Calculated properties

[r²SCAN] Ca3 Fe3 N5 (#1): density = 4.14 g cm⁻³, energy above the convex hull of competing phases = 64 meV/atom, cohesive energy per atom = 4.68 eV atom⁻¹
[r2SCAN+rVV10] Ga8 Ge1 Sb4 Sn1 Te2 (#111), neutral gallium vacancy: total magnetic moment change ΔM upon vacancy formation = 0.00 μB
[r²SCAN] Ba3 O4 Sn1 (#31): density = 6.10 g cm⁻³, energy above the convex hull of competing phases = 74 meV/atom, cohesive energy per atom = 5.05 eV atom⁻¹
[r²SCAN] Fe3Ir8 (C2/m): magnetization M = 0.29 Bohr magnetons per atom
[r2SCAN+rVV10] In1 Ni6 Y12 (#204): equilibrium crystal shape (ECS) elongation = 1, Wulff shape flatness = 1, weighted surface energy γ̄ (Wulff shape) = 1.36 J/m^2, formation energy at a particle size of 5 nm = -0.090 eV atom⁻¹, equilibrium morphology sphericity = 0.98, relative area of the {100} form in the equilibrium morphology = 10.5 %
[r²SCAN] Hg1 Mg2 S3 (#43): single-particle level of the hole polaron measured from the VBM = 1.16 eV, EST (hole) = 0.10 eV
[HSE] Ca3Ti2O7 (Cmc21): computed smallest valence-to-conduction band separation at the same k-point = 4.11 eV; vs observed: band gap = 3.94 eV (single crystal, 300 K, optical absorption)
[r²SCAN] Mg15 O48 Si16 Zr1 (#35): density = 4.20 g cm⁻³, energy above the convex hull of competing phases = 298 meV/atom, cohesive energy per atom = 5.81 eV atom⁻¹